First-principles data

1. Cd1 Hg1 Se4 Sn2 (space group C2/m): hybrid DFT (HSE06) (remark: doubtful: the result may owe much to the strain of another method's geometry) computed smallest direct gap 0.876 eV
2. Ge2 Hg2 P3 Sb1 (space group C2), keeping the Hg2Ge2P3As lattice: HSEsol computed band gap 0.67 eV
3. K2CsOBr (space group P4/mmm): GAM bulk modulus 17 GPa
4. magnesium tungstate (space group I4_1/a): DSH computed band gap 5.76 eV [experiment: MgWO4 (P2/c): optical gap 4.17 eV (at an unstated temperature, by ultraviolet–visible spectroscopy, on a sample made by solid-state reaction)]
5. As1 Te2 Tl1 (space group R3m): DFT (r2SCAN) energy of formation -0.12 eV per atom
6. ordered Mg0.5Zn0.5Sc (space group Fm-3m): hybrid DFT (HSE06) volume 20.8 Å³ per atom
7. ordered Ga0.5Al0.5N (space group Pmc2_1), (001) biaxial strain, ε_∥ = -3%, ε_⊥ = 0: MACE-MPA-0 (machine-learned potential) energy relative to the unstrained cell 30.36 meV/atom, mean in-plane stress, positive in tension -15.71 GPa
8. Hf1 O4 Pt1 (space group I4_1md): vdW-DF-C09 hole mass (harmonic mean over directions) 1.511 m_e
9. Ir1 Ni1 W2 (space group P4/mmm): DFT (PBEsol) (remark: without LO-TO splitting) top optical phonon 237 cm⁻¹
10. AgPd5Al4 (space group P4/mmm): HISS computed band gap 0.00 eV
11. Co2 Sb2 Ti1 V1 (space group P-4m2): DFT (r2SCAN) net moment 0.17 μB per atom
12. Mo1 N1 W1 (space group P4/nmm): DFT (r2SCAN) density 13.62 g/cm³, mean distance to the nearest neighbour 2.148 Å, lattice constant a 3.032 Å, lattice constant c 7.794 Å, mean distance from the W site to its 5 nearest neighbours 2.184 Å
13. Pt1 Ti5 (space group Cmmm): DFT (r2SCAN) lowest optical phonon at the zone centre (negative if imaginary) 88.88 cm⁻¹
14. Pb2 S1 Se1 Sn1 Te1 (space group Imm2): LAK volume 33.1 Å³ per atom
15. Ir1 P1 Zr1 (space group F-43m): DFT (PBEsol) (remark: doubtful) mean electronic relative permittivity 16.82, long-wavelength refractive index (mean over directions) 4.101
16. Ba1 Ca2 O4 Zn1 (space group Cmmm): rigid-ion Morse (force field) volume 13.8 Å³ per atom